hcp hafnium metal by rev-vdW-DF2 → modulus of elasticity in shear (isotropic) 55.0 GPa, aggregate Young's modulus 142 GPa, Poisson coefficient ν in the isotropic approximation 0.291, elastic stiffness constant C11 187 GPa, elastic stiffness constant C12 74.2 GPa, elastic stiffness constant C13 74.0 GPa [observed: shear modulus = 54.2 GPa (hcp, 293 K), Young's modulus = 138 GPa (hcp), Poisson's ratio = 0.26 (293 K), C11 = 181.1 GPa (hexagonal, single crystal, 293 K), C12 = 77 GPa (hexagonal, single crystal, 298 K), C13 = 66.1 GPa (single crystal, 300 K)]
rhombohedral tetraboron carbide by HSE06+D3 → modulus of elasticity in shear (isotropic) 191 GPa, aggregate Young's modulus 456 GPa, Poisson coefficient ν in the isotropic approximation 0.190, elastic stiffness constant C11 540 GPa, elastic stiffness constant C12 126 GPa, elastic stiffness constant C13 77.2 GPa [observed: shear modulus = 187 GPa (ceramic), Young's modulus = 440 GPa, Poisson's ratio = 0.207 (B4C type)]
chromium aluminium carbide MAX phase (No. 194) by rVV10 → modulus of elasticity in shear (isotropic) 129 GPa, aggregate Young's modulus 311 GPa, Poisson coefficient ν in the isotropic approximation 0.203, elastic stiffness constant C11 339 GPa, elastic stiffness constant C12 70.8 GPa, elastic stiffness constant C13 102 GPa [observed: shear modulus = 121 GPa (ceramic), Young's modulus = 282 GPa (polycrystal, 298 K, dense hot-pressed sample), Poisson's ratio = 0.2]
CeOs4P12 (Im-3) by optB88-vdW → modulus of elasticity in shear (isotropic) 118 GPa, aggregate Young's modulus 287 GPa, Poisson coefficient ν in the isotropic approximation 0.215, elastic stiffness constant C11 332 GPa, elastic stiffness constant C12 86.1 GPa, elastic stiffness constant C13 86.1 GPa
chalcopyrite cadmium germanium diarsenide by r²SCAN → modulus of elasticity in shear (isotropic) 30.9 GPa, aggregate Young's modulus 79.4 GPa, Poisson coefficient ν in the isotropic approximation 0.284, elastic stiffness constant C11 92.3 GPa, elastic stiffness constant C12 46.4 GPa, elastic stiffness constant C13 48.5 GPa [observed: shear modulus = 28 GPa, Young's modulus = 76.2 GPa, Poisson's ratio = 0.32, C11 = 98 GPa (single crystal), C12 = 60.5 GPa (single crystal), C13 = 59.7 GPa (tetragonal, single crystal, 298 K)]
dilithium oxide (No. 225) by vdW-DF2 → modulus of elasticity in shear (isotropic) 69.3 GPa, aggregate Young's modulus 161 GPa, Poisson coefficient ν in the isotropic approximation 0.163, elastic stiffness constant C11 204 GPa, elastic stiffness constant C12 17.6 GPa, elastic stiffness constant C13 17.6 GPa [observed: Young's modulus = 140 GPa (ceramic), C11 = 216 GPa, C12 = 21.5 GPa (300 K, inelastic neutron scattering)]
PGO (No. 143) by HSEsol → modulus of elasticity in shear (isotropic) 23.1 GPa, aggregate Young's modulus 57.5 GPa, Poisson coefficient ν in the isotropic approximation 0.242, elastic stiffness constant C11 69.5 GPa, elastic stiffness constant C12 25.9 GPa, elastic stiffness constant C13 15.0 GPa [observed: shear modulus = 23.91 GPa (trigonal, single crystal, 298 K, Hill average of single-crystal constants, adiabatic, resonance), Poisson's ratio = 0.248 (trigonal, single crystal, 298 K, Hill average of single-crystal constants, adiabatic, resonance), C11 = 67.8 GPa (298 K, ultrasonic pulse superposition), C12 = 25.7 GPa (298 K, ultrasonic), C13 = 18.9 GPa (298 K, ultrasonic)]
β-FeB (Pnma) by HSE06+D3 → modulus of elasticity in shear (isotropic) 150 GPa, aggregate Young's modulus 349 GPa, Poisson coefficient ν in the isotropic approximation 0.166, elastic stiffness constant C11 312 GPa, elastic stiffness constant C12 51.9 GPa, elastic stiffness constant C13 103 GPa [observed: Young's modulus = 343 GPa (298 K), Poisson's ratio = 0.15]